Computed values

With PET-OMat-S (machine-learned potential), we obtain for PbWF6 (space group R-3) (remark: doubtful: it relaxed to a cell whose proportions differ from the given one's by over 8%) a lowest optical phonon at the zone centre (negative if imaginary) of -198.5 cm⁻¹.

With optB88-vdW, we obtain for ordered Ge0.25Sn0.75S1.75Te0.25 (space group P3m1) (on the lattice of HfSn3S7Te) a calculated band gap of 0.00 eV.

Calculations on Zn4Cu3 (space group I4/mmm) (-3% uniaxial strain along [110]) with r2SCAN yield a mean transverse strain of 1.317 %.

Calculations on Mg3YLu2Pd2Au (space group Amm2) with LDA yield a calculated band gap of 0.00 eV.

With TASK, we obtain for Cs2InH5 (space group P4/mmm) (-1% uniaxial strain along [110]) a calculated smallest direct gap of 3.720 eV.

Calculations on lanthanum monogermanide (LaGe) (space group Cmcm) with r2SCAN yield an energy of formation of -0.95 eV per atom.

With r2SCAN, we obtain for HfTiVN4 (space group Cmc21) a density of states within about 0.4 eV of the Fermi level of 0.287 states/eV per atom.

With HSE06, we obtain for cubic double perovskite barium gadolinium niobate a calculated band gap of 4.49 eV.

With PBEsol, we obtain for RuCu2O2F4 (space group C2/m) a density of 4.528 g/cm³, a mean distance to the nearest neighbour of 1.860 Å, a lattice constant a of 10.16 Å, a lattice constant b of 5.358 Å, a lattice constant c of 5.106 Å and a β of the conventional cell of 117.5 °.

Calculations on Sr2SH2 (space group P-3m1) (+2.25% shear strain between [1-100] and [0001]) with sX-LDA yield a calculated band gap of 2.23 eV.

With SCAN+rVV10, we obtain for FrK2NbO4 (space group I-42m) (+4.5% shear strain between [110] and [001]) a calculated band gap of 4.04 eV.

Calculations on In3Y4BN8 (space group P3m1) (at 10 GPa) with HLE17 yield a mean electron mass of 0.16 electron masses.

With r2SCAN, we obtain for YCuS2 (space group P3m1) a volume of 20.2 Å³ per atom. In the lab, YCuS2 (Pnma) shows a volume of 21.06 Å³/atom (diffraction).

With r2SCAN, we obtain for Pb2Sn3HgTe6 (space group C2/m) an energy of formation of -0.30 eV per atom.

Calculations on CuAlTe2 (space group I-42d) (-2.25% uniaxial strain along [001], other dimensions held) with PBEsol+D3 yield a mean electron mass of 0.11 electron masses.

Calculations on ordered Hf0.25Zr0.75CoPdIn (space group P-43m) with r2SCAN yield a volume of 16.9 Å³ per atom.